{"formula": "La2Ni7", "sg": "P63/mmc", "measured": "saturation moment per atom 0.08556 μB (in a saturating field, 4.2 K, magnetisation extrapolated from high field)", "xc": "DFT-r2SCAN", "remark": "the magnetic order is undecided", "net magnetic moment [μB per atom]": 0.15}